First-principles data

## Li2O in Fm-3m
DFT-r2SCAN results
second-order elastic constant C33: 219 GPa
second-order elastic constant C44: 63.7 GPa
second-order elastic constant C66: 63.7 GPa
experimental value: C44 = 67 GPa

## YCo3B2 in P6/mmm
revPBE+D3 results
net magnetization: 0.00 μB per atom

## FeAl2O4 in Fd-3m
PBE0 results
rigidity modulus μ of the isotropic aggregate: 86.6 GPa
isotropic Young's modulus: 228 GPa
isotropic Poisson's ratio: 0.317
second-order elastic constant C11: 274 GPa
second-order elastic constant C12: 174 GPa
second-order elastic constant C13: 174 GPa
experimental value: shear modulus = 84 GPa (hercynite spinel), Poisson's ratio = 0.324 (spinel, 298 K, Hill average from single-crystal constants, ultrasonic pulse), C11 = 266 GPa (hercynite, spinel, single crystal, 298 K), C12 = 182.5 GPa (hercynite, spinel, single crystal, 298 K)

## K2Zn(CN)4 in Fd-3m
B3LYP results
lattice parameter a: 12.724 Å
experimental value: a = 12.565 Å (spinel)

## columbite NiNb2O6
optB86b-vdW results
V/N: 11.1 A^3/atom
experimental value: volume = 11.09 Å³/atom (diffraction)

## CoBr2 in P-3m1
r2SCAN0 results
V/N: 26.2 A^3/atom

## CuFeSe2 in P-42m
HSEsol results
m_spin(Fe): 3.57 μB

## TmNi2B2C in I4/mmm
MS2 results
heat of formation: -0.45 eV per atom

## orthorhombic I in Cmce
revPBE results
remark: it relaxed far from the starting structure
lattice parameter a: 12.596 Å
b-axis lattice constant: 4.911 Å
c: 9.904 Å
experimental value: a = 4.78, c = 9.77 Å (on the paper's own axes)

## orthorhombic Ca2Ge
revPBE+D3 results
lattice parameter a: 7.369 Å
b-axis lattice constant: 4.808 Å
c: 8.942 Å
experimental value: a = 7.734, b = 4.834, c = 9.069 Å (diffraction, on the paper's own axes)

## Pd2ZrGa in Fm-3m
r2SCANh results
V/N: 16.4 A^3/atom

## YAu2 in I4/mmm
DFT-PBEsol results
heat of formation: -0.88 eV per atom
experimental value: formation enthalpy = -253.8 kJ/mol, or -0.8768 eV/atom (high-temperature direct synthesis calorimetry)